DFT results

Q: What does r2SCAN give for ordered In$_{0.25}$Ga$_{0.75}$P$_{0.25}$Sb$_{0.75}$ in #25 (remark: without LO-TO splitting)?
A: The top optical phonon is 311 cm⁻¹.

Q: What does SevenNet-l3i5 (machine-learned potential) give for LuAl in #221 (+0.8% [001] uniaxial strain) (remark: without LO-TO splitting)?
A: The top optical phonon is 238 cm⁻¹.

Q: What does r2SCAN give for Ge$_{3}$Se in #63 (remark: without LO-TO splitting)?
A: The top optical phonon is 152 cm⁻¹.

Q: What does PET-OMat-S (machine-learned potential) give for CrNiIrPt in Pmmm (remark: without LO-TO splitting)?
A: The top optical phonon is 236 cm⁻¹.

Task: estimate the optB88-vdW result for AuSn$_{2}$ in #166 (strained +0.75% in shear between [11-20] and [0001]) (remark: without LO-TO splitting).
Answer: top optical phonon 96 cm⁻¹

Task: estimate the MACE-MPA-0 (machine-learned potential) result for Lu$_{4}$Ir$_{2}$AgAuC$_{2}$ in #139 (strained +2.25% in shear between [100] and [001]) (remark: without LO-TO splitting).
Answer: top optical phonon 905 cm⁻¹

Q: What does r2SCAN give for AgCuAl$_{2}$O$_{4}$ in #187 (-3.6% isotropic strain within the (0001) plane) (remark: without LO-TO splitting)?
A: The top optical phonon is 882 cm⁻¹.

Q: What does rVV10 give for NS in P21/c (remark: without LO-TO splitting)?
A: The top optical phonon is 897 cm⁻¹.

Q: What does r2SCAN give for ordered Ta$_{2}$Si$_{0.75}$Ge$_{0.25}$ in #89 (remark: without LO-TO splitting)?
A: The top optical phonon is 433 cm⁻¹.

Q: What does rVV10 give for AuGaTe$_{2}$ in #1 (+0.5% isotropic strain within the (001) plane) (remark: without LO-TO splitting)?
A: The top optical phonon is 218 cm⁻¹.

Task: estimate the PBEsol result for NaBiHf$_{2}$O$_{6}$ in #44 (+2% [001] uniaxial strain) (remark: without LO-TO splitting).
Answer: top optical phonon 781 cm⁻¹

Task: estimate the PET-OMAD-S (machine-learned potential) result for BaMg$_{2}$Sb$_{2}$ in #139 (remark: without LO-TO splitting).
Answer: top optical phonon 263 cm⁻¹

Task: estimate the r2SCAN result for Zr4CN3 in R-3m (+1.5% shear strain between [0001] and [1-100]) (remark: without LO-TO splitting).
Answer: top optical phonon 598 cm⁻¹

Q: What does HSE06 give for ordered Cs$_{0.75}$Rb$_{1.25}$Se in #6 (in the Cs$_{3}$Rb$_{5}$Te$_{4}$ lattice) (remark: without LO-TO splitting)?
A: The top optical phonon is 102 cm⁻¹.

Task: estimate the r2SCAN+rVV10 result for BN in P-6m2 (-4.5% uniaxial strain along [1-100]) (remark: without LO-TO splitting).
Answer: top optical phonon 1501 cm⁻¹
Measurements on unstrained BN (hexagonal layered (h-BN), P63/mmc) find a highest zone-centre phonon of 1365 cm⁻¹ (powder, Raman spectroscopy).

Q: What does r2SCAN give for ordered PbS$_{0.5}$Se$_{0.25}$Te$_{0.25}$ in #121 (remark: without LO-TO splitting)?
A: The top optical phonon is 188 cm⁻¹.

Q: What does HSE06 give for NiCu$_{4}$ in #87 (+2.4% biaxial strain parallel to (001), zero out-of-plane strain) (remark: without LO-TO splitting)?
A: The top optical phonon is 206 cm⁻¹.

Q: What does MACE-MPA-0 (machine-learned potential) give for ThCr2Si2-type LaCo$_{2}$P$_{2}$ (remark: without LO-TO splitting)?
A: The top optical phonon is 351 cm⁻¹.
In experiments on it, the highest zone-centre phonon is 347.6 cm⁻¹ (single crystal, Raman).

Q: What does r2SCAN give for ordered Zn$_{0.5}$Hg$_{0.5}$Se$_{0.75}$Te$_{0.25}$ in #156 (in the Cd$_{2}$Hg$_{2}$Se$_{3}$Te lattice) (remark: without LO-TO splitting)?
A: The top optical phonon is 190 cm⁻¹.

Q: What does PET-OMat-S (machine-learned potential) give for Mn$_{2}$OSe in #122 (remark: not the ground state; without LO-TO splitting)?
A: The top optical phonon is 412 cm⁻¹.

Task: estimate the PBEsol result for ordered In$_{0.6}$Ga$_{0.4}$As$_{0.2}$P$_{0.8}$ in #160 (remark: without LO-TO splitting).
Answer: top optical phonon 359 cm⁻¹

Q: What does HSE06+D3(BJ) give for VS$_{2}$ in #160 (-1.2% [1-100] uniaxial strain) (remark: without LO-TO splitting)?
A: The top optical phonon is 487 cm⁻¹.
In experiments on unstrained VS2 (P-3m1), the highest zone-centre phonon is 390 cm⁻¹ (powder, 5 K, far-infrared absorption in a CsI pellet).

Task: estimate the CHGNet 0.3.0 (machine-learned potential) result for stannite Cu$_{2}$MnSnSe$_{4}$ in #121 (+2% biaxial strain parallel to (001), zero out-of-plane strain) (remark: without LO-TO splitting).
Answer: top optical phonon 164 cm⁻¹

Task: estimate the r2SCAN result for CaY$_{2}$O$_{4}$ in #227 (remark: without LO-TO splitting).
Answer: top optical phonon 561 cm⁻¹

Q: What does vdW-DF-cx give for SrCa$_{2}$F$_{6}$ in #162 (remark: without LO-TO splitting)?
A: The top optical phonon is 400 cm⁻¹.

Q: What does PBEsol give for ScTiB$_{4}$ in #191 (remark: without LO-TO splitting)?
A: The top optical phonon is 869 cm⁻¹.

Q: What does r2SCAN give for rhombohedral BaTiO$_{3}$ (+0.8% isotropic strain within the (11-20) plane) (remark: without LO-TO splitting)?
A: The top optical phonon is 551 cm⁻¹.
In experiments on unstrained BaTiO3 (R3m), the highest zone-centre phonon is 522 cm⁻¹ (single crystal, Raman scattering).

Task: estimate the HSE06 result for MgHf$_{2}$B$_{6}$ in #191 (remark: without LO-TO splitting).
Answer: top optical phonon 874 cm⁻¹

Q: What does PET-OMat-S+D3(BJ) (machine-learned potential) give for Al2Ga4As3Sb3 in P3m1 (remark: without LO-TO splitting)?
A: The top optical phonon is 331 cm⁻¹.

Task: estimate the PBEsol result for Cs2MgH4 in I4/mmm (+0.8% uniaxial strain along [100]) (remark: doubtful: the cell may not be fully relaxed; without LO-TO splitting).
Answer: top optical phonon 1037 cm⁻¹

Task: estimate the PBEsol result for Al$_{2}$NP in #156 (remark: without LO-TO splitting).
Answer: top optical phonon 642 cm⁻¹

Q: What does PET-OMat-S (machine-learned potential) give for MgVRh$_{2}$ in #123 (remark: without LO-TO splitting)?
A: The top optical phonon is 295 cm⁻¹.